[PET-OMAD-S (machine-learned potential)] PdTe₂Se₃ (Pm): elastic Debye temperature = 194.2 K
[PBEsol] KInSe₂ (P-3m1): elastic Debye temperature = 232.4 K
[PBEsol] MgInGaTe4 (I-4): elastic Debye temperature = 176.4 K
[r2SCAN] Y2C electride (R-3m): elastic Debye temperature = 305.6 K
[PBEsol] ScIn2AlN4 (I-4): elastic Debye temperature = 458.2 K
[PBEsol] Ti₂AlSiGe (Imm2): elastic Debye temperature = 535.1 K
[r2SCAN] ZrS₂ (P2₁/m): elastic Debye temperature = 375.8 K
[PBEsol] K₂Mg₂AsP (P4mm), 1/1 SL: elastic Debye temperature = 318.3 K
[PET-OMat-S (machine-learned potential)] MgCu₂Ga₂S₅ (Cm): elastic Debye temperature = 342.6 K
[PBEsol] AcZn₂VN₄ (I-42m): elastic Debye temperature = 374.5 K
[PET-OMat-S+D3(BJ) (machine-learned potential)] Sr₄AsSe₂I (P2/m): elastic Debye temperature = 234.8 K
[PBEsol] HfTiNiSi₃ (Amm2): elastic Debye temperature = 394.9 K
[PET-OMat-S+D3(BJ) (machine-learned potential)] SrCa₂Cd₃Se₆ (C2): elastic Debye temperature = 254.6 K
[PET-OMat-S (machine-learned potential)] Al3NiPt4 (I4/mmm): elastic Debye temperature = 342.2 K
[LDA] In₃BSbAs₃ (Amm2): elastic Debye temperature = 265.9 K
[PBEsol] IrCuAl₂ (P-6m2): elastic Debye temperature = 392.4 K
[PBEsol] LaPtCuGa (R3m): elastic Debye temperature = 213.4 K
[PET-OMAD-S (machine-learned potential)] ordered Sn₀.₁Si₀.₉ (Imm2): elastic Debye temperature = 460.5 K
[PET-OMAD-S (machine-learned potential)] La₃SnP₄ (Pm-3m): elastic Debye temperature = 214.5 K
[r2SCAN] LaRhF₆ (R-3) (remark: doubtful: it relaxed to a cell whose proportions differ from the given one's by over 8%): elastic Debye temperature = 199.6 K
[PBEsol] ordered Hf₀.₇₅Ti₀.₂₅C (Pmmm): elastic Debye temperature = 588.9 K
[PBEsol] Ti₄NO (P2/m): elastic Debye temperature = 631.6 K
[HSE06] Na2Li2BaP2 (R-3m): elastic Debye temperature = 369.9 K
[PET-OMat-S (machine-learned potential)] Pt₂AuCu₂ (C2/m): elastic Debye temperature = 225.2 K
[PET-OMAD-S (machine-learned potential)] BaZnAg₂Ga (I4mm): elastic Debye temperature = 179.2 K
[r2SCAN] Li₂Zn₂PSb (R3m): elastic Debye temperature = 364.1 K
[LDA] Hf₂Al (I4/mmm): elastic Debye temperature = 239.8 K
[optB88-vdW] LuIr (P6₃/mmc): elastic Debye temperature = 208.2 K [lab value: LuIr (cubic, CsCl type, Pm-3m): Debye temperature = 254.7 K (calorimetric, relaxation calorimetry)]
[PBEsol] Ca2AgCd (Fm-3m): elastic Debye temperature = 213.6 K
[PBEsol] CdBeZn2S4 (R3m): elastic Debye temperature = 338.7 K
[PBEsol] NaLi2H3I2ClBr3 (P1): elastic Debye temperature = 119.9 K
[PBEsol] CsRb₂Br₃ (P-3m1): elastic Debye temperature = 128.7 K